First-principles data

HSE06 predicts that neutral V_Ge (site 3 of 3) in Ba2Pt3PdGe4 (P-4m2) (30-atom cell) has an electronic density of states near the Fermi level (within about 0.4 eV) of 0.365 states/eV per atom.
PBEsol gives Bi_Ge in Sc3GeS2 (P-3m1) (1 in 4) an electronic density of states near the Fermi level (within about 0.4 eV) of 0.471 states/eV per atom.
vdW-DF predicts that Zr_Nb in 1T-NbSe2 (25% Zr) has an electronic density of states near the Fermi level (within about 0.4 eV) of 0.572 states/eV per atom.
SOGGA gives W substituting for Zr (15-fold site) in Zr3AlN (Cmcm) (1 in 18) an electronic density of states near the Fermi level (within about 0.4 eV) of 0.559 states/eV per atom.
MS0 predicts that La2Pd4AgSi3 (P-4m2) has an electronic density of states near the Fermi level (within about 0.4 eV) of 0.542 states/eV per atom.
r2SCAN+SOC predicts that P_S (3-fold site) in Chevrel-phase SrMo6S8 (1 in 16) has an electronic density of states near the Fermi level (within about 0.4 eV) of 0.473 states/eV per atom.
PBEsol gives Ag substituting for Rh in Rh6B2Sn3Bi2 (P-62m) (1 in 12) an electronic density of states near the Fermi level (within about 0.4 eV) of 0.450 states/eV per atom.
WC predicts that VZn7 (Fm-3m) has an electronic density of states near the Fermi level (within about 0.4 eV) of 0.455 states/eV per atom.
PBEsol predicts that HfTiZr2Ni2Si6 (Cm) has an electronic density of states near the Fermi level (within about 0.4 eV) of 0.617 states/eV per atom and a TiZrNiSi3–HfZrNiSi3 mixing energy (Amm2 endmembers as reference) of 13.15 meV per atom.
LDA predicts that LaIrZn (P-62m) has an electronic density of states near the Fermi level (within about 0.4 eV) of 0.501 states/eV per atom.
r2SCAN gives neutral Ga_Pd in MgRhPdGa (F-43m) (32-atom cell) an electronic density of states near the Fermi level (within about 0.4 eV) of 0.412 states/eV per atom.
r2SCAN predicts that MgScNi (P31m) has an electronic density of states near the Fermi level (within about 0.4 eV) of 0.787 states/eV per atom.
PBEsol gives As_Co in L10 CoPt (1 in 16) an electronic density of states near the Fermi level (within about 0.4 eV) of 1.129 states/eV per atom, a spin polarization near the Fermi level of -57.36 % and a largest atomic spin magnetic moment of 1.902 μ_B.
HLE17 predicts that a neutral Ru-on-Pt antisite in RuPtAgAl (F-43m) (32-atom cell) has an electronic density of states near the Fermi level (within about 0.4 eV) of 0.876 states/eV per atom.
r2SCAN+SOC gives WAs2 (C2/m) an electronic density of states near the Fermi level (within about 0.4 eV) of 0.378 states/eV per atom.
WC gives Mg4Sc3Ag (P4/mmm) an electronic density of states near the Fermi level (within about 0.4 eV) of 0.879 states/eV per atom.
BEEF-vdW predicts that Ge5Te6 (C2/m) has an electronic density of states near the Fermi level (within about 0.4 eV) of 0.526 states/eV per atom.
r2SCAN+D3(BJ)+SOC gives Ta3Cu2 (I4/mmm) an electronic density of states near the Fermi level (within about 0.4 eV) of 0.544 states/eV per atom.
r2SCAN predicts that CaRhN (P4/mmm) has an electronic density of states near the Fermi level (within about 0.4 eV) of 0.379 states/eV per atom.
r2SCAN-L gives Rh_Fe (next to 8 Fe) in Fe3Si (Fm-3m) (1 in 24) an electronic density of states near the Fermi level (within about 0.4 eV) of 0.868 states/eV per atom, a spin polarization near the Fermi level of -22.97 %, a net magnetic moment of the simulation cell (spin only) of 43.5 μ_B and a largest atomic spin magnetic moment of 2.486 μ_B.
HSE03 gives AgCu5Sn2 (Pmm2) an electronic density of states near the Fermi level (within about 0.4 eV) of 0.211 states/eV per atom.
r2SCAN+SOC predicts that Pb_W (site 2 of 2) in Ti3Nb2W2N7 (P3m1) (12.5% Pb) has an electronic density of states near the Fermi level (within about 0.4 eV) of 0.382 states/eV per atom.
LDA gives RbMnP (P4/nmm) (remark: doubtful: the run may have ended in a false, metastable or unconverged electronic or spin state) an electronic density of states near the Fermi level (within about 0.4 eV) of 0.782 states/eV per atom, a spin polarization near the Fermi level of -44.55 % and a largest atomic spin magnetic moment of 1.892 μ_B. In the lab, it shows an ordered moment of 3.87 μB (powder, for Mn, 12.5 K, neutron diffraction).
HSE06 gives neutral V_Hf (next to 3 C and 1 N) in Hf2CN (R3m) (28-atom cell) an electronic density of states near the Fermi level (within about 0.4 eV) of 0.181 states/eV per atom.
PBEsol+D3 predicts that K2NaPb2Cl8 (P-1) has an electronic density of states near the Fermi level (within about 0.4 eV) of 0.313 states/eV per atom.
PBEsol predicts that FePt2Ni5 (Cmmm) has an electronic density of states near the Fermi level (within about 0.4 eV) of 1.268 states/eV per atom, a spin polarization near the Fermi level of -39.81 % and a largest atomic spin magnetic moment of 2.915 μ_B.
HSE06 gives C_B in PdNi2B (Cmcm) (1 in 6) an electronic density of states near the Fermi level (within about 0.4 eV) of 0.361 states/eV per atom.
r2SCAN+rVV10 gives Mn substituting for Ir in IrPtTe6 (R-3) (1 in 4) an electronic density of states near the Fermi level (within about 0.4 eV) of 0.420 states/eV per atom, a spin polarization near the Fermi level of 1.12 %, a net magnetic moment of the simulation cell (spin only) of 2.812 μ_B and a largest atomic spin magnetic moment of 3.375 μ_B.
HSE06+D3(BJ) predicts that neutral Sn_i in TiSnSe2Te2 (P2/m) (24-atom cell) has an electronic density of states near the Fermi level (within about 0.4 eV) of 0.235 states/eV per atom.
r2SCAN+SOC predicts that Mg4Pt2PdAg (R-3m) has an electronic density of states near the Fermi level (within about 0.4 eV) of 0.321 states/eV per atom.
PBEsol gives neutral V_Ru in Mo3Ru (Pm-3n) (32-atom cell) an electronic density of states near the Fermi level (within about 0.4 eV) of 1.046 states/eV per atom.
r2SCAN predicts that Cd substituting for Co (14-fold site) in Co4N (Pm-3m) (12.5% Cd) (remark: doubtful: the cell isn't fully relaxed) has an electronic density of states near the Fermi level (within about 0.4 eV) of 0.845 states/eV per atom, a spin polarization near the Fermi level of -54.18 %, a net magnetic moment of the simulation cell (spin only) of 9.091 μ_B and a largest atomic spin magnetic moment of 2.058 μ_B.